Computed values

CsCl-type CsI [Pm-3m] was studied in DFT-LDA, where its elastic modulus C33 equals 29.7 GPa, its elastic modulus C44 equals 10.5 GPa and its elastic modulus C66 equals 10.5 GPa. Experimentally, CsI (Pm-3m) has a C44 of 6.29 GPa (CsCl type, single crystal, 298 K).

alpha-zirconium [P6₃/mmc] was studied in GGA-PBE, where its elastic modulus C33 equals 164 GPa, its elastic modulus C44 equals 25.7 GPa and its elastic modulus C66 equals 41.3 GPa. In the lab, it shows a C33 of 164.9 GPa (α, single crystal), a C44 of 32 GPa (hexagonal, single crystal, 293 K) and a C66 of 35.3 GPa (α, single crystal, 298 K).

Within BEEF-vdW, rock-salt barium sulfide is found to have an elastic modulus C33 of 87.6 GPa, an elastic modulus C44 of 18.5 GPa and an elastic modulus C66 of 18.5 GPa.

fcc Ir [Fm-3m] was studied in rVV10, where its elastic modulus C33 equals 538 GPa, its elastic modulus C44 equals 237 GPa and its elastic modulus C66 equals 237 GPa. Measurements on Ir (Fm-3m) find a C44 of 256 GPa (fcc, 298 K).

Within AM05, cubic potassium tantalate is found to have an elastic modulus C33 of 447 GPa, an elastic modulus C44 of 99.9 GPa and an elastic modulus C66 of 99.9 GPa. When KTaO3 (Pm-3m) is measured, the C44 is 109 GPa (cubic, single crystal, 298 K).

EuIrGe₃ [I4mm] was studied in BLYP, where its elastic modulus C33 equals 123 GPa, its elastic modulus C44 equals 25.8 GPa and its elastic modulus C66 equals 31.5 GPa.

Within r2SCAN+D3, NaCl-type strontium selenide is found to have an elastic modulus C33 of 111 GPa, an elastic modulus C44 of 23.1 GPa and an elastic modulus C66 of 23.1 GPa.

Within MS2, Ni2Si [Pnma] is found to have an elastic modulus C33 of 362 GPa, an elastic modulus C44 of 56.2 GPa and an elastic modulus C66 of 72.0 GPa.

Within AM05, LaRu₄P₁₂ [Im-3] is found to have an elastic modulus C33 of 319 GPa, an elastic modulus C44 of 108 GPa and an elastic modulus C66 of 108 GPa.

Within rVV10, rhombohedral B4C [R-3m] is found to have an elastic modulus C33 of 525 GPa, an elastic modulus C44 of 150 GPa and an elastic modulus C66 of 198 GPa.

Within vdW-DF3-opt2, alpha-zirconium tungstate is found to have an elastic modulus C33 of 146 GPa, an elastic modulus C44 of 25.3 GPa and an elastic modulus C66 of 25.3 GPa. Experiment gives ZrW2O8 (P213) a C44 of 26.2 GPa (alpha, cubic, single crystal, 300 K, pulse-echo ultrasound).

indium antimonide was studied in HSE, where its elastic modulus C33 equals 65.1 GPa, its elastic modulus C44 equals 30.7 GPa and its elastic modulus C66 equals 30.7 GPa. When it is measured, the C44 is 30.2 GPa (single crystal, 300 K).

Cr3Si-type trimolybdenum silicide was studied in DFT-LDA, where its elastic modulus C33 equals 520 GPa, its elastic modulus C44 equals 120 GPa and its elastic modulus C66 equals 120 GPa. As measured, it has a C44 of 130 GPa (single crystal, nanoindentation).

yttrium hexaboride [Pm-3m] was studied in vdW-DF2, where its elastic modulus C33 equals 432 GPa, its elastic modulus C44 equals 37.2 GPa and its elastic modulus C66 equals 37.2 GPa.

rubidium tetrachlorocuprate [Cmce] was studied in vdW-DF-cx, where its elastic modulus C33 equals 27.2 GPa, its elastic modulus C44 equals 14.2 GPa and its elastic modulus C66 equals 4.4 GPa.

Within BLYP, yttrium nickel borocarbide [I4/mmm] is found to have an elastic modulus C33 of 243 GPa, an elastic modulus C44 of 55.5 GPa and an elastic modulus C66 of 107 GPa. In experiments on it, the C33 is 256.1 GPa (77 K, ultrasonic phase method), the C44 is 67 GPa (300 K, time of flight) and the C66 is 140 GPa (77 K, ultrasonic phase method).